{"compound": "YScAu2Cd2", "space_group": "P4/mmm", "system": "+1.5% biaxial strain in the (110) plane", "method": "r2SCAN", "lattice constant a [Å]": 3.693, "cell parameter along the c axis [Å]": 9.410, "crystal density [g/cm^3]": 9.743, "⟨dNN⟩ [Å]": 2.994, "minimum distance from Au to its nearest neighbors [Å]": 2.969, "longest Au bond length in the first coordination shell [Å]": 3.693}
{"compound": "GeMg4O5", "space_group": "I4/mmm", "system": "at 5 GPa", "method": "r2SCAN", "lattice constant a [Å]": 3.034, "cell parameter along the c axis [Å]": 21.52, "crystal density [g/cm^3]": 4.189, "⟨dNN⟩ [Å]": 2.066, "minimum distance from Mg to its nearest neighbors [Å]": 2.036, "longest Mg bond length in the first coordination shell [Å]": 2.280}
{"compound": "NiTi", "space_group": "P-3", "system": "-0.5% uniaxial strain along [0001]", "method": "r2SCAN", "lattice constant a [Å]": 7.227, "cell parameter along the c axis [Å]": 5.301, "crystal density [g/cm^3]": 6.642, "⟨dNN⟩ [Å]": 2.465, "minimum distance from Ti to its nearest neighbors [Å]": 2.388, "longest Ti bond length in the first coordination shell [Å]": 3.208, "experiment": "unstrained NiTi (phase not stated): density 6.45 g/cm³ (near-equiatomic alloy); unstrained NiTi (P-3): a = 7.341, c = 5.27 Å (diffraction)"}
{"compound": "Lu2Cr2C3", "space_group": "C2/m", "system": "-1.6% biaxial strain in the (100) plane", "method": "r2SCAN", "lattice constant a [Å]": 10.56, "b lattice parameter [Å]": 3.218, "cell parameter along the c axis [Å]": 5.350, "crystal density [g/cm^3]": 9.296, "⟨dNN⟩ [Å]": 2.040, "minimum distance from Lu to its nearest neighbors [Å]": 2.351}
{"compound": "La2Fe17", "space_group": "R-3m", "method": "PBEsol", "lattice constant a [Å]": 8.356, "cell parameter along the c axis [Å]": 12.17, "crystal density [g/cm^3]": 8.306, "⟨dNN⟩ [Å]": 2.443}
{"compound": "In2O3 (indium sesquioxide)", "space_group": "C2/m", "system": "under biaxial strain of +3% in the (001) plane", "method": "r2SCAN", "lattice constant a [Å]": 14.11, "b lattice parameter [Å]": 3.409, "cell parameter along the c axis [Å]": 8.079, "crystal density [g/cm^3]": 7.249, "⟨dNN⟩ [Å]": 2.125, "minimum distance from In to its nearest neighbors [Å]": 2.081, "experiment": "unstrained In2O3 (bcc, Ia-3): density 7.18 g/cm³"}
{"compound": "LaLu5IrSe2", "space_group": "Amm2", "method": "PBEsol", "lattice constant a [Å]": 3.788, "b lattice parameter [Å]": 14.28, "cell parameter along the c axis [Å]": 7.697, "crystal density [g/cm^3]": 10.88, "⟨dNN⟩ [Å]": 2.855}
{"compound": "stannite CZGSe", "space_group": "I-42m", "method": "r2SCAN", "lattice constant a [Å]": 5.579, "cell parameter along the c axis [Å]": 11.19, "crystal density [g/cm^3]": 5.541, "⟨dNN⟩ [Å]": 2.405, "minimum distance from Se to its nearest neighbors [Å]": 2.392, "longest Se bond length in the first coordination shell [Å]": 2.477, "experiment": "a = 5.606 Å (reported as stannite, Cu/Zn disorder likely, X-ray diffraction), density 5.54 g/cm³ (tetragonal stannite, calculated from X-ray cell)"}
{"compound": "Mg3Cd2Zn3Se8", "space_group": "Cm", "system": "pressure: 12 GPa", "method": "PBEsol", "lattice constant a [Å]": 26.96, "b lattice parameter [Å]": 3.896, "cell parameter along the c axis [Å]": 6.780, "crystal density [g/cm^3]": 5.423, "⟨dNN⟩ [Å]": 2.379, "mean Se-site bond distance (CN = 4) [Å]": 2.414}
{"compound": "SrCu2O2", "space_group": "I41/amd", "system": "under biaxial strain of -1% in the (001) plane", "method": "r2SCAN", "lattice constant a [Å]": 5.402, "cell parameter along the c axis [Å]": 9.914, "crystal density [g/cm^3]": 5.665, "⟨dNN⟩ [Å]": 1.967, "minimum distance from Sr to its nearest neighbors [Å]": 2.465, "longest Sr bond length in the first coordination shell [Å]": 2.701, "experiment": "unstrained SrCu2O2 (I41/amd): a = 5.48 Å (single crystal, X-ray diffraction), density 5.51 g/cm³ (single crystal, direct density measurement)"}
{"compound": "ScNiCr2O6", "space_group": "R3", "system": "ε_[11-20] = -1.2%, uniaxial", "method": "r2SCAN", "lattice constant a [Å]": 5.063, "cell parameter along the c axis [Å]": 13.58, "crystal density [g/cm^3]": 5.063, "⟨dNN⟩ [Å]": 1.938, "minimum distance from Sc to its nearest neighbors [Å]": 2.020, "longest Sc bond length in the first coordination shell [Å]": 2.238}
{"compound": "Ba2InTe4", "space_group": "P21/m", "system": "+2% biaxial strain in the (001) plane", "method": "r2SCAN", "lattice constant a [Å]": 8.538, "b lattice parameter [Å]": 6.971, "cell parameter along the c axis [Å]": 9.809, "crystal density [g/cm^3]": 5.367, "⟨dNN⟩ [Å]": 3.009, "minimum distance from Ba to its nearest neighbors [Å]": 3.558}